Computed values

GGA-PBEsol gives NaMg4SbBi2 (space group P4/mmm) (remark: without LO-TO splitting) a top zone-centre optical mode of 264 cm^-1.
DD-PBE0 gives Fr2CaTe2 (space group Ibam) a calculated E_g of 3.3 eV.
HSE06 predicts that Zr6HfAl (space group P-6m2) has a calculated E_g of 0.0 eV.
PET-OMat-S+D3(BJ) (machine-learned potential) predicts that 2H-WS2 (space group P63/mmc) (at 4 GPa) has a direction-averaged lattice contribution to the thermal conductivity at 300 K of 132.5 W/m·K, a basal-plane (⊥ c) lattice thermal conductivity at T = 300 K of 194.1 W/m·K, a c-axis component of the lattice thermal conductivity tensor at 300 K of 9.370 W/m·K and a mean phonon thermal conductivity κ_ph at 300 K, excluding phonon-isotope scattering of 188.3 W/m·K. Measurements on WS2 (P63/mmc) at ambient pressure find a thermal conductivity of 53 W/(m K) (bilayer), a thermal conductivity of 124 W/(m K) (in the basal plane, 295 K) and a thermal conductivity of 1.7 W/(m K) (along c, 295 K).
r²SCAN predicts that TiAl2Si (space group Cmcm) has a bulk resistivity at room temperature of 34 μΩ-cm.
PET-OMAD-S (machine-learned potential) predicts that LaInSi2 (space group P-3m1) (-3% biaxial strain in the (11-20) plane) (remark: without LO-TO splitting) has a top zone-centre optical mode of 326 cm^-1.
SOGGA11-X gives Cd3ZnS2Te2 (space group Pmm2) a calculated E_g of 3.1 eV.
GGA-PBEsol gives RuNi2Ag (space group R-3m) an E_form of 0.2 eV/atom.
r²SCAN predicts that Zr2InC (space group R-3m) has a bulk resistivity at room temperature of 16 μΩ-cm.
LDA (VWN) gives B20 PtAl (space group P213) (+0.75% shear strain between [110] and [001]) a calculated E_g of 0.0 eV. In experiments on unstrained PtAl (P213), the band gap is 0 eV (a metal, no gap).
r²SCAN predicts that Gd3YIr6Ga2 (space group R3m) has a net magnetic moment μ of 1.8 μB per atom.
PET-OMAD-S (machine-learned potential) predicts that TiCuGaAl (space group Pmmm) has a bulk modulus B of 114 GPa.
GGA-PBEsol gives B2 TiCo (+3% biaxial strain in the (110) plane, other dimensions held) (remark: without LO-TO splitting) a top zone-centre optical mode of 216 cm^-1.
LDA predicts that ordered Si0.25Sn0.75O2 (space group C2/m) has a volume of 11 Å³ per atom.
r²SCAN predicts that SnGeSSe (space group R3m) (at 1 GPa) has a volume strain ε_V of -3.404 %.
GGA-PBEsol predicts that SrCa2N2 (space group P-3m1) has a static dielectric constant of 28.
PET-OMat-S (machine-learned potential) predicts that AgHg2GaSe4 (space group I-42m) (remark: without LO-TO splitting) has a top zone-centre optical mode of 216 cm^-1.
GGA-PBEsol gives Sc6SiGe2Se3 (space group C2/m) a bulk modulus B of 82 GPa.
HSE06 predicts that BaMgAl2Ga (space group F222) has a volume of 25 Å³ per atom.
rigid-ion Morse (force field) gives ramsdellite TiO2 (space group Pnma) (at 5 GPa) a lowest optical phonon frequency at Γ (imaginary shown as negative) of 71.65 cm^-1.
GGA-PBEsol predicts that Sc3Ir3Co3AlIn2 (space group Imm2) has a volume of 15 Å³ per atom.
HSEsol gives RuRh4Al5 (space group P4/mmm) a near-Fermi-level density of states (DOS, window half-width ≈ 0.2 eV) of 0.152 states/eV per atom.
PET-OMat-S (machine-learned potential) predicts that Sr2SiO4 (space group I4/mmm) has an elastic stiffness constant C44 of 77.73 GPa, a ν_VRH of 0.235, an aggregate compressional wave velocity V_P of 6.714 km/s, an aggregate shear-wave velocity V_S of 3.951 km/s and a θ_D^el of 564.2 K.
r²SCAN predicts that Mg2Cd2ZnTe5 (space group Imm2) has an E_form of -0.8 eV/atom.